Simulation summary

When rhombohedral MgHfO₃ [R3̄, No. 148] is calculated with PBEsol+SOC, the computed largest gap near EF is 4.954 eV and the computed energy separation between the highest filled and lowest empty states is 4.954 eV.
We ran r2SCAN on a Va_O⁰ center (next to 3 Ca and 3 V) in monoclinic Ca₂VO₃ [C2/m, No. 12] (48-atom supercell) and found that its computed largest gap near EF is 1.462 eV and its computed energy separation between the highest filled and lowest empty states is 1.462 eV.
We ran PBEsol on a v_Si⁰ center in tetragonal AgAlSiTe₄ [I4̄, No. 82] (35-atom supercell) and found that its computed largest gap near EF is 0.426 eV and its computed energy separation between the highest filled and lowest empty states is 0.426 eV.
We ran r²SCAN+D3(BJ) on Ag substituting for Ta (site 1 of 2) in SrTa4O11 [P6322] (1 in 8) and found that its computed largest gap near EF is 2.787 eV and its computed energy separation between the highest filled and lowest empty states is 1.079 eV.
When Hf substituting for Ni in Ni2SiO4 [Fd-3m] (1 in 8) is calculated with HSE06 (remark: doubtful), the computed largest gap near EF is 1.526 eV.
When an Er_Hf center in monoclinic ordered Hf₀.₅Ti₀.₅SiO₄ [Pm, No. 6] (site fraction 1/4) is calculated with PBEsol, the computed largest gap near EF is 1.706 eV and the computed energy separation between the highest filled and lowest empty states is 0.000 eV.
We ran evGW0@PBEsol on thoreaulite (Ta₂SnO₆) and found that its computed largest gap near EF is 3.925 eV and its computed energy separation between the highest filled and lowest empty states is 3.925 eV.
When a neutral Cd interstitial in Cd4SSe3 [Pm] (32-atom cell) is calculated with HSE06, the computed largest gap near EF is 0.732 eV, the computed energy separation between the highest filled and lowest empty states is 0.105 eV, the net spin magnetic moment per cell is 0.000 μB and the maximum spin magnetic moment on a single atom is 0.000 μB.
We ran WC on a Nb_In center in rhombohedral InGaZnO₄ [R3m, No. 160] (site fraction 1/4) (remark: doubtful: the moment doesn't fit the electron count, so bands are partly filled on this k-mesh) and found that its computed largest gap near EF is 1.435 eV and its computed energy separation between the highest filled and lowest empty states is 0.000 eV. In the lab, undoped InGaZnO4 (R-3m) shows a band gap of 3.5 eV (single crystal).
When a neutral P-on-As antisite in Sr3Ca3As4P2 [P-62m] (36-atom cell) is calculated with HSE06, the computed largest gap near EF is 0.789 eV and the computed energy separation between the highest filled and lowest empty states is 0.789 eV.
We ran r2SCAN on Sc substituting for W in WO3 [P-421m] (1 in 8) and found that its computed largest gap near EF is 1.158 eV and its computed energy separation between the highest filled and lowest empty states is 0.313 eV. Measurements on undoped WO3 (phase not stated) find a band gap of 2.8 eV (indirect, approximate).
When La3SeO3 [R-3] is calculated with HSE06, the computed largest gap near EF is 2.700 eV and the computed energy separation between the highest filled and lowest empty states is 0.727 eV.
When rhombohedral ordered Ga₀.₄Al₀.₆N [R3m, No. 160] is calculated with HSE06, the computed largest gap near EF is 4.227 eV and the computed energy separation between the highest filled and lowest empty states is 4.227 eV. When Ga0.4Al0.6N (alloy, P63mc) is measured, the band gap is 5.0 eV (film, 10 K, band-edge photoluminescence peak).
We ran r2SCAN on Bi substituting for Sn in CaSnO3 [Pnma] (1 in 8) and found that its computed largest gap near EF is 1.649 eV and its computed energy separation between the highest filled and lowest empty states is 0.243 eV. As measured, undoped CaSnO3 (orthorhombic perovskite, Pnma) has a band gap of 4.4 eV.
We ran HSE06 on a Hg_Cd center in wurtzstannite Cu₂CdGeS₄ (site fraction 1/4) and found that its computed largest gap near EF is 1.527 eV and its computed energy separation between the highest filled and lowest empty states is 1.527 eV. In experiments on undoped Cu2CdGeS4 (orthorhombic wurtzite-like, Pmn21), the band gap is 2.05 eV (quoted from earlier experiment).
We ran rSCAN on orthorhombic PbSn₂Te₃ [Immm, No. 71] and found that its computed largest gap near EF is 0.365 eV and its computed energy separation between the highest filled and lowest empty states is 0.365 eV.
When monoclinic MgPbSe₂ [C2/m, No. 12] is calculated with HSE12s, the computed largest gap near EF is 1.174 eV and the computed energy separation between the highest filled and lowest empty states is 1.174 eV.
We ran HISS on P substituting for O in Li2O [Pnma] (6.25% P) and found that its computed largest gap near EF is 4.210 eV, its computed energy separation between the highest filled and lowest empty states is 2.333 eV, its net spin magnetic moment per cell is 1 μB and its maximum spin magnetic moment on a single atom is 0.428 μB. Measurements on undoped Li2O (Fm-3m) find a band gap of 8.0 eV.
We ran DD-r²SCANH on orthorhombic CuBSSe [I2₁2₁2₁, No. 24] and found that its computed largest gap near EF is 2.618 eV and its computed energy separation between the highest filled and lowest empty states is 2.618 eV.
When a Sb_Sn center in rhombohedral PbSnO₃ [R3̄, No. 148] (site fraction 1/8) is calculated with r2SCAN, the computed largest gap near EF is 3.280 eV and the computed energy separation between the highest filled and lowest empty states is 0.000 eV. In the lab, undoped PbSnO3 (Fd-3m) shows a band gap of 2.8 eV (powder, UV-vis diffuse reflectance).
We ran HISS on a Zn_Si center in orthorhombic BeSiN₂ (site fraction 1/8) and found that its computed largest gap near EF is 4.888 eV, its computed energy separation between the highest filled and lowest empty states is 1.598 eV, its net spin magnetic moment per cell is 2 μB and its maximum spin magnetic moment on a single atom is 0.495 μB.
We ran HSE06 on orthorhombic ordered Ga₀.₅Al₀.₅P₀.₂₅As₀.₇₅ [Fmm2, No. 42] and found that its computed largest gap near EF is 2.003 eV and its computed energy separation between the highest filled and lowest empty states is 2.003 eV.
When an Oᵢ⁰ center in monoclinic RbVOBr₄ [C2, No. 5] (28-atom supercell) is calculated with r²SCAN+D3(BJ)-ATM, the computed largest gap near EF is 0.818 eV and the computed energy separation between the highest filled and lowest empty states is 0.818 eV.
When a P_O center (next to 3 Ga and 1 Ni) in orthorhombic NiGa₂O₄ [Imma, No. 74] (site fraction 1/16) is calculated with HSE06 (remark: not the ground state), the computed largest gap near EF is 1.188 eV, the computed energy separation between the highest filled and lowest empty states is 1.188 eV, the net spin magnetic moment per cell is 7 μB and the maximum spin magnetic moment on a single atom is 1.721 μB. Experimentally, NiGa2O4 (alloy, Fd-3m) has a band gap of 3.8 eV (film, spectroscopic ellipsometry).